Calculated properties

CdPb2S4Sn in Pmm2, #25, neutral Sn antisite on the Pb site (SnPb) (site 1 of 2), 32-site supercell / revPBE0 / theoretical widest DOS gap near the Fermi level EF: 0.672 eV / theoretical occupied-unoccupied gap: 0.672 eV
tungsten diselenide in P-6m2, #187, Mo on the W site (MoW) (site 1 of 3), 1 out of 12 / DFT-LDA / theoretical widest DOS gap near the Fermi level EF: 0.991 eV / theoretical occupied-unoccupied gap: 0.991 eV; vs measured: WSe2 (P-6m2): optical gap = 1.65 eV (film, 1 layer, A exciton absorption peak)
Ti2Sn3S6Se4 in P3m1, neutral S vacancy (site 2 of 6), 45-atom cell / HSE06+D3(BJ) / theoretical widest DOS gap near the Fermi level EF: 0.254 eV / theoretical occupied-unoccupied gap: 0.000 eV / largest on-site spin moment: 0.599 μ_B
magnesium acetylide in P42/mnm, #136, Be on the C site (BeC), 1 out of 32 / DFT-LDA / theoretical widest DOS gap near the Fermi level EF: 1.558 eV / theoretical occupied-unoccupied gap: 1.558 eV
Cu2ZnSnS4 in I-4, Ti substituting for Zn, 1 in 5 / HSE / theoretical widest DOS gap near the Fermi level EF: 1.235 eV / theoretical occupied-unoccupied gap: 0.168 eV
zinc tantalate in P42/mnm, #136, Ge on the Ta site (GeTa), 1 out of 8 / HSE / theoretical widest DOS gap near the Fermi level EF: 4.329 eV / theoretical occupied-unoccupied gap: 0.000 eV; vs measured: undoped ZnTa2O6 (Pbcn): band gap = 4.36 eV
ordered AlP0.5As0.5 in C222, #21, Te on the As site (TeAs) (site 1 of 2), 1 out of 12 / DFT-LDA / theoretical widest DOS gap near the Fermi level EF: 1.339 eV / theoretical occupied-unoccupied gap: 0.000 eV
chalcopyrite-type zinc silicon phosphide, Pb on the Si site (PbSi), doped with 10% lead / DFT-LDA / theoretical widest DOS gap near the Fermi level EF: 1.325 eV / theoretical occupied-unoccupied gap: 1.325 eV; vs measured: undoped ZnSiP2 (I-42d): band gap = 2.13 eV (77 K, pseudodirect or indirect, weak, E perpendicular to c, possibly defect-related, absorption)
cubic barium tin oxide, Si on the Sn site (SiSn), doped with 12.5% silicon / r2SCAN0 / theoretical widest DOS gap near the Fermi level EF: 3.639 eV / theoretical occupied-unoccupied gap: 3.639 eV; vs measured: undoped BaSnO3 (perovskite, Pm-3m): band gap = 3.1 eV
F5Li2MoO in Cm, #8, neutral F interstitial (F_i), 27-site supercell / HSE (remark: doubtful) / theoretical widest DOS gap near the Fermi level EF: 2.704 eV
CdS6Zn5 in R3, #146, neutral interstitial H atom (H_i), 24-site supercell / HSE12 (remark: doubtful) / theoretical widest DOS gap near the Fermi level EF: 1.546 eV
ordered RbSbS0.5Se1.5 in P1, #1, Cs on the Rb site (CsRb) (next to 1 S and 5 Se), 1 out of 8 / MN12-SX / theoretical widest DOS gap near the Fermi level EF: 1.893 eV / theoretical occupied-unoccupied gap: 1.893 eV
ordered HfS0.2Se1.8 in P3m1, #156 / RS-DDH / theoretical widest DOS gap near the Fermi level EF: 1.045 eV / theoretical occupied-unoccupied gap: 1.045 eV
Ge7SSe2Te4 in Cm, neutral Ge-on-Se antisite (3-fold site), 42-atom cell / DD-RSH-CAM+SOC / theoretical widest DOS gap near the Fermi level EF: 0.323 eV
zinc orthotitanate in Fd-3m, #227, neutral Ti antisite on the Zn site (TiZn), 28-site supercell / DD-PBE0 / theoretical widest DOS gap near the Fermi level EF: 2.954 eV / theoretical occupied-unoccupied gap: 0.000 eV / total spin moment per cell: 2 μ_B / largest on-site spin moment: 0.982 μ_B; vs measured: undoped Zn2TiO4 (cubic inverse spinel, Fd-3m): optical gap = 3.44 eV (direct Tauc plot, phase assigned within multiphase powder, diffuse reflectance Tauc plot)
bismuth oxyselenide in I4/mmm, Bi-site Al, 1 in every 10 substituted / HSE / theoretical widest DOS gap near the Fermi level EF: 1.514 eV / theoretical occupied-unoccupied gap: 1.514 eV
ordered Ga0.75Al0.25P0.5As0.5 in P-4m2, #115 / PBEsol+D3(BJ) / theoretical widest DOS gap near the Fermi level EF: 1.271 eV / theoretical occupied-unoccupied gap: 1.271 eV
Al4P2AsSb in I-4, neutral Al-on-As antisite, 40-atom cell / HSE (remark: doubtful) / theoretical widest DOS gap near the Fermi level EF: 0.616 eV
Cl6Cs2LiRh in P-3m1, #164, S on the Cl site (SCl), 1 out of 18 / r2SCAN+D3(BJ) (remark: doubtful) / theoretical widest DOS gap near the Fermi level EF: 0.803 eV
ordered YSc0.5In0.5N2 in R3m, #160 / GGA-PBEsol / theoretical widest DOS gap near the Fermi level EF: 0.771 eV / theoretical occupied-unoccupied gap: 0.771 eV
rock-salt lead(II) selenide in Fm-3m, #225 / SOGGA11-X / theoretical widest DOS gap near the Fermi level EF: 2.240 eV / theoretical occupied-unoccupied gap: 2.240 eV; vs measured: band gap = 0.26 eV (NaCl type, at L)
BaMnS2O8 in P321, neutral O vacancy (3-fold site), 36-atom cell / HISS (remark: doubtful: the cells may differ in a second way, such as a distortion that only some of them made, so their differences needn't come from the stated change) / theoretical widest DOS gap near the Fermi level EF: 6.904 eV / theoretical occupied-unoccupied gap: 6.904 eV
Bi2F8Zn in C2/m, #12, Cl on the F site (ClF) (next to 1 Bi and 1 Zn), 1 out of 32 / HSE / theoretical widest DOS gap near the Fermi level EF: 5.882 eV / theoretical occupied-unoccupied gap: 5.882 eV
zinc-blende ZnS in F-43m / PBEsol+D3(BJ) / theoretical widest DOS gap near the Fermi level EF: 2.014 eV / theoretical occupied-unoccupied gap: 2.014 eV; vs measured: band gap = 3.8 eV (sphalerite, p-type)